DFT results

r²SCAN+SOC run on Ag2CaGe [R-3m, no. 166] finished: density of states N(E) averaged over approximately E_F ± 0.2 eV = 0.265 states/eV per atom, average v_F = 7.342 10⁵ m/s
AM05 run on Hg3NBr3 [Pm, no. 6] finished: θ_D^el = 117.5 K
hybrid DFT (HSE06) run on magnesium aluminate [Cmcm, no. 63], +1.5% uniaxial strain along [100] finished: theoretical minimum direct band gap = 7.062 eV
hybrid DFT (HSE06) run on Al2InP2Sb [Cm, no. 8] finished: theoretical minimum direct band gap = 1.727 eV
AM05 run on Zn3Cd2S2Se3 [R3m, no. 160] finished: hole eff. mass (directional harmonic avg.) = 0.308 mₑ
DFT (r2SCAN) run on Ag4NaCl5 [I4/mmm, no. 139], +1.5% uniaxial strain along [001], other dimensions held (remark: without LO-TO splitting) finished: maximum zone-center phonon frequency (no LO-TO splitting) = 191 1/cm
DFT (LDA) run on Ga2InScN4 [R-3m, no. 166] finished: theoretical minimum direct band gap = 1.816 eV
EAM (force field) run on Pt5Pd [Cmmm], +3% shear strain between [001] and [100] finished: strain energy = 3.388 meV per atom, τ_shear = 2.402 GPa
r²SCAN+SOC run on Ga3InP2Sb2 [Pm, no. 6], -1.5% uniaxial strain along [100] finished: density of states N(E) averaged over approximately E_F ± 0.2 eV = 0.028 states/eV per atom, strain energy = 2.255 meV per atom, tension-positive uniaxial stress = -1.891 GPa
hybrid DFT (HSE06) run on PdNbS2 [P-6m2, no. 187] finished: formation energy = -0.96 eV atom⁻¹
DFT (r2SCAN) run on GaMn3Hf2 [R-3m, no. 166], +1% biaxial strain in the (0001) plane, other dimensions held finished: density of states N(E) averaged over approximately E_F ± 0.2 eV = 0.810 states/eV per atom, strain energy = 4.207 meV per atom, mean biaxial stress (tension positive) = 4.596 GPa
DFT (LDA) run on CdSnGeZnO4 [Pm, no. 6] (remark: doubtful) finished: mean electronic dielectric constant ε_∞ = 9.047, static refractive index n(0) averaged over directions = 3.008
DFT (PBEsol) run on SnGe2S6 [Fdd2, no. 43] finished: ρ_calc = 2.929 g/cm³, average nearest-neighbor distance = 2.245 Å, length of lattice vector a = 10.93 Å, b = 23.58 Å, c-axis length = 8.033 Å, average Sn-site bond length (4 nearest neighbors) = 2.429 Å
hybrid DFT (HSE06) run on AgMnO2 [P2/c] finished: total magnetic moment per atom = 0.12 μB/atom
DFT (r2SCAN) run on AlIn2ScN4 [R-3m, no. 166] finished: volume = 11.3 Å3/atom
DFT (r2SCAN) run on alumina [Pnma, no. 62] (remark: doubtful: two programs disagree under PBEsol) finished: c-axis length = 14.24 Å
PET-OMat-S (machine-learned potential) run on SnCuAg [Imm2, no. 44] finished: bulk modulus B = 77 GPa
DFT (PBEsol) run on Ti5AlC2 [P-6m2] finished: bulk modulus B = 144 GPa
PET-MAD-S 1.6 (machine-learned potential) run on AgCd3Ca8 [P422, no. 89] finished: elastic stiffness coefficient c44 = 12.28 GPa, Poisson's ratio (Voigt–Reuss–Hill average) = 0.292, polycrystalline longitudinal elastic wave velocity v_l = 3.655 km s⁻¹, transverse elastic wave velocity in the polycrystal = 1.981 km s⁻¹, θ_D^el = 204.9 K
DFT (PBEsol) run on Li2Rb2TeSe [Imma, no. 74] finished: theoretical minimum direct band gap = 2.290 eV
vdW-DF-C09 run on SrPtCu [P-6m2], on the lattice of SrPtZn finished: density of states N(E) averaged over approximately E_F ± 0.2 eV = 0.352 states/eV per atom, average v_F = 7.155 10⁵ m/s
DFT (PBEsol) run on fluorite-type CoSi2 [Fm-3m] finished: volume = 12.5 Å3/atom; vs experiment: volume = 12.87 Å³/atom (diffraction)
DFT (LDA) run on fluorite calcium fluoride finished: volume = 12.5 Å3/atom; vs experiment: volume = 13.58 Å³/atom (diffraction)
r²SCAN+rVV10 run on Ba3Sb2S4Te2 [R-3m] finished: ρ_calc = 4.991 g/cm³, average nearest-neighbor distance = 3.072 Å, length of lattice vector a = 4.364 Å, c-axis length = 62.86 Å, average Ba-site bond length (6 nearest neighbors) = 3.147 Å